Computed values

vdW-DF2 run on HfAuGa intermetallic (space group No. 187), (11-20) slab, film 8.9 angstroms in thickness finished: electron work function = 4.46 eV
DFT-PBEsol run on NbW intermetallic (space group No. 65), (0 1 0) slab, film 13.5 angstroms in thickness finished: electron work function = 4.68 eV
DFT-r2SCAN run on theta-tantalum mononitride(11-20) slab, film 7.3 angstroms in thickness finished: electron work function = 4.55 eV [experimental value: TaN (phase not stated): work function 4.3 eV (film, approximate, gate metal)]
DFT-PBEsol run on Ni2CuZn intermetallic (space group No. 225), (1 1 0) slab, film 4.0 angstroms in thickness finished: electron work function = 4.86 eV
DFT-r2SCAN run on NiAl (space group Pmmn), (001) surface, 5.1 Å film finished: electron work function = 3.85 eV [experimental value: NiAl (CsCl structure (B2), Pm-3m): work function 4.81 eV ((110) face, photoemission low-energy cutoff)]
DFT-r2SCAN run on trigonal Te (space group P3121), (0001) surface, 7.9 Å film finished: electron work function = 4.69 eV [experimental value: Te (P3121): work function 4.95 eV]
DFT-PBEsol run on NiCu2 intermetallic (space group No. 71), (0 0 1) slab, film 11.2 angstroms in thickness finished: electron work function = 4.70 eV
revPBE run on SrSi2 (space group P4132), (001) surface, 4.9 Å film finished: electron work function = 3.17 eV
RPBE run on β-Sn (space group I41/amd), (110) surface, 16.5 Å film finished: electron work function = 4.12 eV [experimental value: Sn (I41/amd): work function 4.42 eV]
DFT-r2SCAN run on elemental silver(0 0 1) slab, film 8.0 angstroms in thickness finished: electron work function = 4.19 eV [experimental value: work function 4.64 eV (fcc, single crystal, (001) face)]
DFT-PBEsol run on rock-salt zirconium monocarbide(1 1 0) slab (space group No. 225), film 6.6 angstroms in thickness finished: electron work function = 3.06 eV [experimental value: ZrC (Fm-3m): work function 3.94 eV (thermionic emission)]
DFT-PBE run on indium(III) antimonide(0 1 0) slab (space group No. 59), film 6.1 angstroms in thickness finished: electron work function = 4.85 eV [experimental value: InSb (zinc blende, F-43m): work function 4.77 eV]
DFT-PBE run on FeCo2 intermetallic (space group No. 164), (0001) slab, film 6.1 angstroms in thickness finished: electron work function = 4.78 eV
DFT-PBEsol run on Co2Cu intermetallic (space group No. 164), (10-10) slab, film 6.4 angstroms in thickness finished: electron work function = 4.59 eV
DFT-r2SCAN run on TiV4Si3 (titanium vanadium silicide) (space group No. 140), (1 0 1) slab, film 8.5 angstroms in thickness finished: electron work function = 4.25 eV
DFT-PBE run on PdNb2Se6 (palladium niobium selenide), two-dimensional crystal finished: electron work function = 5.17 eV